First-principles data

Task: estimate the PBEsol result for InSc2AlN4 (P-4m2) (remark: without LO-TO splitting).
Answer: ω_max(Γ) 669 cm⁻¹

Q: What does PBEsol give for SnH4 (Cmcm)?
A: The ΔHf is 0.2 eV/atom.

Q: What does SCAN give for CsCrP2Se7 (C2) (+1% uniaxial strain along [100])?
A: The max. atomic spin moment ms is 2.975 μB.

Task: estimate the r2SCAN result for GaAl2Sb2As (P3m1) (remark: without LO-TO splitting).
Answer: ω_max(Γ) 358 cm⁻¹

Task: estimate the PBE+D3(BJ) result for AgAsBr4 (C2/m).
Answer: G_Hill 7.94 GPa, Young's modulus (Voigt–Reuss–Hill average) 20.58 GPa and Poisson's ratio (Voigt–Reuss–Hill average) 0.296

Q: What does PBE give for Sr2SnTiO6 (Pmm2)?
A: The mass per unit volume is 5.517 g/cm3, the mean nearest-neighbour distance is 2.109 Å, the a is 4.032 Å, the lattice constant b is 8.014 Å, the c is 4.078 Å and the average nearest-neighbor distance at the 6-coordinate Sn site is 2.044 Å.

Q: What does PBE give for In5GaN6 (Pmm2)?
A: The lowest ω_opt(Γ) (< 0 if imaginary) is 64.96 cm⁻¹.

Q: What does RPBE+D3+SOC give for Li2Ag4ZnPb (R-3m) (remark: doubtful: it includes the strain energy of another functional's geometry)?
A: The ΔHf is -0.2 eV/atom.

Task: estimate the PBE result for WTiO4 (Cmmm) (+1.6% uniaxial strain along [010]).
Answer: volume per atom 11 Å3/atom

Q: What does PBE give for post-perovskite CaIrO3?
A: The distance from O to its farthest first-shell neighbor is 2.059 Å.

Task: estimate the PBEsol result for NiAl3 (R-3m) (+1.5% uniaxial strain along [0001]).
Answer: electronic DOS in a window of about ±0.2 eV centered on the Fermi energy 0.340 states/eV per atom and average Fermi velocity 6.616 10⁵ m/s

Task: estimate the revPBE result for MgSiN2 (R-3m).
Answer: ΔHf -0.7 eV/atom

When Nb2O5 (phase not stated) is measured, the formation enthalpy is -455.2 kcal/mol, or -2.82 eV/atom (298 K, combustion calorimetry).
Q: What does PBEsol give for B-Nb2O5 (C2/c) (remark: doubtful: it includes the strain energy of another functional's geometry)?
A: The ΔHf is -2.7 eV/atom.

Task: estimate the LDA result for NbRu2Al (P4/mmm) (+4.5% shear strain between [110] and [001]).
Answer: lowest ω_opt(Γ) (< 0 if imaginary) 160.2 cm⁻¹

Q: What does SevenNet-0+D3(BJ) (machine-learned potential) give for GaAlWO6 (P-421m) (-0.5% biaxial strain in the (001) plane)?
A: The energy relative to the unstrained structure is 0.545 meV atom⁻¹ and the mean biaxial stress (tension positive) is -1.719 GPa.

Task: estimate the PET-MAD-S 1.6 (machine-learned potential) result for Pt8Ge3Si5 (Pm) (+4.5% shear strain between [010] and [100]).
Answer: energy relative to the unstrained structure 3.134 meV atom⁻¹ and shear stress σs 1.723 GPa

Q: What does r2SCAN give for NbMoN2 (R-3m)?
A: The volume per atom is 10 Å3/atom.

Q: What does PBE give for Sr2ZrTiO6 (P4mm)?
A: The calculated minimum direct energy gap is 2.675 eV.

Task: estimate the PBE result for Nb2S5 (C2/m) (remark: doubtful: it includes the strain energy of another functional's geometry).
Answer: ΔHf -0.6 eV/atom

In the lab, InP (F-43m) shows an electron mass of 0.077 m_e (at Γ).
Task: estimate the WC result for InP.
Answer: electron band mass 0.03 mₑ

Task: estimate the PBEsol result for Si2CGe (Cm) (-1% biaxial strain in the (010) plane).
Answer: distance from Ge to its farthest first-shell neighbor 2.375 Å and (010) out-of-plane strain 1.014 %

Task: estimate the rigid-ion Morse (force field) result for Zr3GeO8 (I-42m) (+1% uniaxial strain along [100]).
Answer: energy relative to the unstrained structure -25.21 meV atom⁻¹ and uniaxial stress (tension positive) -5.253 GPa

Task: estimate the PET-OMat-S (machine-learned potential) result for CoPdNi2Ge4 (Pm).
Answer: ΔHf -0.3 eV/atom

When unstrained Te (P3221) is measured, the highest zone-centre phonon is 141 cm⁻¹ (Raman at room temperature).
Q: What does LDA give for Te-I (+2.25% shear strain between [1-100] and [11-20]) (remark: without LO-TO splitting)?
A: The ω_max(Γ) is 126 cm⁻¹.

Q: What does PBE give for InScZnO4 (R3m) (+0.8% biaxial strain in the (11-20) plane)?
A: The electron band mass is 0.26 mₑ.

Task: estimate the PBE result for D022 NbAl3 (at 6 GPa).
Answer: electronic DOS in a window of about ±0.2 eV centered on the Fermi energy 0.129 states/eV per atom, intraband plasma frequency ωp (isotropic average) 1.671 eV, intraband plasma frequency ωp (E ∥ ab) 1.638 eV, bare c-axis plasma frequency ωp,c 1.734 eV, (ρλ)_avg over directions 74.86 10⁻¹⁶ Ω m² and resistivity–mean free path product in the basal plane 77.91 10⁻¹⁶ Ω m²

Q: What does revPBE+D3 give for Al4GeO8 (C2/m)?
A: The volume per atom is 10 Å3/atom.

Q: What does r2SCAN+rVV10 give for HfSeTe (P-3m1) (remark: doubtful: it includes the strain energy of another functional's geometry)?
A: The ΔHf is -1.1 eV/atom.

Q: What does PBEsol+D3(BJ) give for SnSiO4 (Cmmm) (+0.75% biaxial strain in the (001) plane)?
A: The energy relative to the unstrained structure is 1.442 meV atom⁻¹ and the mean biaxial stress (tension positive) is 3.019 GPa.

As measured, Mn (I-43m) has a volume of 12.20 Å³/atom (diffraction).
Q: What does LDA give for Mn (Fm-3m)?
A: The volume per atom is 10 Å3/atom.

Task: estimate the r2SCAN result for YGa4N5 (C2/m) (remark: without LO-TO splitting).
Answer: ω_max(Γ) 683 cm⁻¹

Task: estimate the MACE-MPA-0 (machine-learned potential) result for LaAgSTe (P21/c) (-0.8% biaxial strain in the (010) plane).
Answer: volume per atom 25 Å3/atom